Calculated properties

Ge1 O4 Si1 (space group C2) by PBEsol -> lattice parameter along the a axis 4.985 angstrom, length of lattice vector b 8.915 angstrom, cell length c 8.448 angstrom, crystal density 2.914 g/cm3, angle β between the conventional lattice vectors a and c 91.31 deg
Cd1 Pb3 S1 Se3 (space group Amm2), atomic ordering with Pm symmetry by r2SCAN -> lattice parameter along the a axis 4.217 angstrom, length of lattice vector b 12.27 angstrom, cell length c 8.472 angstrom, crystal density 7.601 g/cm3, mean NN distance 2.854 angstrom
B-Ta2O5 (space group C2/c), -1% biaxial strain in the (100) plane by HSE06 -> lattice parameter along the a axis 12.89 angstrom, length of lattice vector b 4.825 angstrom, cell length c 5.484 angstrom, crystal density 8.854 g/cm3, mean NN distance 1.891 angstrom, shortest center-to-vertex distance in the O coordination polyhedron 1.838 angstrom; vs measured: Ta2O5 (C2/c): a = 12.785, b = 4.854, c = 5.528 Å (X-ray powder diffraction, on the paper's own axes); unstrained Ta2O5 (phase not stated): density = 8.24 g/cm³
Au1 Rb1 Se1 (space group Cmcm), biaxially strained by -2% in the (001) plane by PBEsol -> lattice parameter along the a axis 6.627 angstrom, length of lattice vector b 8.194 angstrom, cell length c 6.922 angstrom, crystal density 6.387 g/cm3, mean NN distance 2.738 angstrom, shortest center-to-vertex distance in the Rb coordination polyhedron 3.370 angstrom; vs measured: Au1 Rb1 Se1 (Cmcm): a = 6.782, b = 8.332, c = 6.744 Å (diffraction, on the paper's own axes)
TaSi3C4 (space group Amm2), at 3 GPa by r2SCAN -> lattice parameter along the a axis 3.133 angstrom, length of lattice vector b 6.383 angstrom, cell length c 8.980 angstrom, crystal density 5.793 g/cm3, mean NN distance 1.911 angstrom, shortest center-to-vertex distance in the Si coordination polyhedron 1.882 angstrom
indium sulfide (In2S3) (space group Cc), uniaxially strained by -4.5% along [010] by HSE06 -> lattice parameter along the a axis 12.51 angstrom, length of lattice vector b 6.693 angstrom, cell length c 7.483 angstrom, crystal density 4.065 g/cm3, mean NN distance 2.451 angstrom, shortest center-to-vertex distance in the S coordination polyhedron 2.435 angstrom; vs measured: unstrained In2S3 (β, I41/amd): density = 4.61 g/cm³
Cu1 Nb1 O3 (space group P21/c), biaxially strained by +0.8% in the (100) plane by r2SCAN -> lattice parameter along the a axis 5.583 angstrom, length of lattice vector b 5.168 angstrom, cell length c 7.751 angstrom, crystal density 6.105 g/cm3, mean NN distance 1.923 angstrom, shortest center-to-vertex distance in the Nb coordination polyhedron 1.884 angstrom
P14 Sn1 Zn1 (space group Pnma) by HSE06 -> lattice parameter along the a axis 12.99 angstrom, length of lattice vector b 9.793 angstrom, cell length c 10.69 angstrom, crystal density 3.017 g/cm3, mean NN distance 2.237 angstrom, shortest center-to-vertex distance in the Zn coordination polyhedron 2.439 angstrom